Simulation summary

Formula & Symmetry & System & Method & Remark & Calculated smallest direct gap [eV] & expt. \\
\hline
orthorhombic Sn2GeSiO8 & Cmm2 & -1.5% (010) biaxial strain & HSE03 & - & 3.056 & - \\
rock-salt cadmium sulfide & - & - & GW (G0W0@PBE) & - & 2.522 & CdS (P63mc): band gap = 2.4 eV (bulk) \\
monoclinic zirconium titanate & Cm & +1.2% (010) biaxial strain & DFT-PBEsol & - & 3.035 & unstrained ZrTiO4 (alloy, Pbcn): band gap = 3.65 eV (diffuse reflectance at room temperature) \\
trigonal SiSSe & P3m1 & lattice fixed to that of GeSSe & DFT-HSE06 & - & 2.164 & - \\
trigonal In4TeSe2S & P3m1 & - & HSE06@PBE & - & 0.862 & - \\
rhombohedral KLiTa2O6 & R3 & +1.2% (0001) biaxial strain & DFT-PBE & - & 2.693 & - \\
rhombohedral In2GaAlS6 & R3 & - & PBE0@PBE & - & 2.401 & - \\
zinc-blende tin carbide & F-43m & - & PBE0 & doubtful: the pseudopotential, basis or grid may have caused an error & 3.175 & - \\